Experimentally, YTaO4 (M' monoclinic, P2/c) has a formation enthalpy of -2067 kJ/mol (powder, 298 K, oxide melt solution calorimetry with literature oxide enthalpies). Within DFT-PBE, monoclinic yttrium tantalate (YTaO<sub>4</sub>) in P2<sub>1</sub> is found to have a formation enthalpy of -3.18 eV per atom. orthorhombic Ag<sub>5</sub>PS<sub>4</sub> in Cmc2<sub>1</sub> was studied in DFT-r2SCAN (remark: doubtful), where its hole effective mass (harmonic mean over directions) equals 0.822 m0. Experimentally, AlAs (F-43m) has an electron affinity of 3.5 eV (approximate value). Within RPBE, the (110) surface of zinc-blende AlAs in F-43m (4.1 Å film) is found to have a conduction band minimum below the vacuum level of 3.39 eV. Within DFT-PBE, rhombohedral ordered Sn<sub>0.25</sub>Si<sub>0.25</sub>Ge<sub>0.5</sub> in R3m is found to have a cell length a of 4.175 Å and a lattice constant c of 20.54 Å. Within DFT-PBEsol, cadmium chromium selenide spinel is found to have a computed highest occupied to lowest unoccupied eigenvalue gap of 0.158 eV. A B-for-Si substitution (site 1 of 5) in trigonal SnSi<sub>5</sub>C<sub>6</sub> in P3m1 (1 in 15) was studied in PET-OMAD-S (machine-learned potential), where its ΔE<sub>sub</sub> equals 1.96 eV. Within DFT-PBEsol, monoclinic YNaSeS in Cm is found to have a hole effective mass (harmonic mean over directions) of 0.500 m0, a G<sub>VRH</sub> of 28.79 GPa, a Hill Young's modulus E<sub>H</sub> of 70.98 GPa, a highest Γ-point phonon frequency of the simulation cell of 255.2 1/cm, a formation energy referenced to the R-3m phases of NaYS<sub>2</sub> and NaYSe<sub>2</sub> of 5.172 meV/atom and a Poisson's ratio (Voigt–Reuss–Hill average) of 0.233. A sheet of GeCr2SiTe6 in R3 (2 layers) was studied in PBE+D3(BJ), where its cleavage energy E<sub>cl</sub> equals 0.45 J m-2. monoclinic Ga<sub>2</sub>AlIn<sub>3</sub>N<sub>6</sub> in Cm was studied in HSE06@PBE, where its computed band gap E<sub>g</sub> equals 1.75 eV. orthorhombic IrTiO<sub>4</sub>(010) in Cmmm (9.8 Å film) was studied in DFT-PBE, where its mean distance to the closest neighbouring atom equals 1.946 Å, its extent of the slab's atomic coordinates along the surface normal equals 9.071 Å and its closest atom–atom distance equals 1.829 Å. cubic Ge<sub>7</sub>C in P-43m was studied in DFT (LDA), where its density equals 5.607 g/cm3, its mean distance to the closest neighbouring atom equals 2.208 Å, its cell length a equals 5.362 Å, its mean interatomic distance between carbon and its 4 nearest neighbouring atoms equals 2.087 Å and its mean interatomic distance between germanium and its 4 nearest neighbouring atoms equals 2.364 Å. As measured, undoped InGaZnO4 (R-3m) has a band gap of 3.27 eV (powder, optical gap). A neutral In monovacancy in rhombohedral IGZO (InGaZnO<sub>4</sub>) in R3m (28-atom cell) was studied in WC, where its computed maximum bandgap in the neighbourhood of the Fermi energy equals 1.385 eV and its computed highest occupied to lowest unoccupied eigenvalue gap equals 0.000 eV. In experiments on CuO (tenorite, C2/c), the work function is 5.3 eV. The (101) face of tetragonal cupric oxide (CuO) in P4<sub>2</sub>/mmc (10.3 Å film) was studied in DFT (LDA), where its E<sub>vac</sub> − E<sub>F</sub> equals 5.89 eV. Within rVV10, rutile molybdenum dioxide is found to have a DOS near E<sub>F</sub> (about ±0.2 eV) of 0.330 states/eV per atom. Within rigid-ion Morse (force field), tetragonal ordered Zr<sub>0.25</sub>Ti<sub>0.75</sub>O<sub>2</sub> in I-42m is found to have a V/N of 11.3 Å³/atom. A Pb-for-In substitution (site 1 of 2) in orthorhombic In<sub>3</sub>YN<sub>4</sub> in Pmmm (16.7% Pb) was studied in DFT-PBEsol (remark: doubtful: the average over energy may be far from the value at the Fermi level itself, and can even change the other way), where its DOS near E<sub>F</sub> (about ±0.4 eV) equals 0.175 states/eV per atom. Within DFT (LDA), tetragonal MoGeSi(100) in I4mm (11.4 Å film) is found to have a DOS near E<sub>F</sub> (about ±0.2 eV) of 0.578 states/eV per atom. monoclinic Pt<sub>4</sub>Ni<sub>2</sub>GeSi<sub>5</sub> in Pm was studied in DFT-PBE, where its mean interatomic distance between nickel and its 6 nearest neighbouring atoms equals 2.479 Å and its mean interatomic distance between platinum and its 6 nearest neighbouring atoms equals 2.531 Å. As measured, Ru3LaB2 (P6/mmm) has a volume of 13.63 Å³/atom (diffraction). hexagonal Ru<sub>3</sub>LaB<sub>2</sub> in P6/mmm was studied in DFT-PBE, where its V/N equals 13.7 Å³/atom. A neutral Zn monovacancy in tetragonal ZnBeO<sub>2</sub> in I-42d (32-atom cell) was studied in DFT (LDA), where its total magnetization of the cell equals 1.998 μ_B and its maximum spin magnetic moment on a single atom equals 0.368 μ_B. Within DFT-PBEsol, Fe2PtPd in Pmmm is found to have a cell length a of 2.675 Å, a cell length b of 3.714 Å, a lattice constant c of 5.353 Å, a density of 12.90 g/cm3, a mean distance to the closest neighbouring atom of 2.649 Å and a closest atom–atom distance of 2.647 Å. Within DFT-PBE, the neutral N self-interstitial in rhombohedral Hf<sub>5</sub>CN<sub>4</sub> in R-3m (30-atom cell) is found to have a DOS near E<sub>F</sub> (about ±0.4 eV) of 0.249 states/eV per atom. The (10-10) face of hexagonal mercury sulfide (HgS) in P6<sub>3</sub>mc (3.7 Å film) was studied in DFT (LDA), where its conduction band minimum below the vacuum level equals 4.59 eV. Within vdW-DF-C09, triclinic InAlSc<sub>6</sub>Y<sub>2</sub>N<sub>10</sub> in P1 is found to have an effective mass of electrons of 0.28 m0.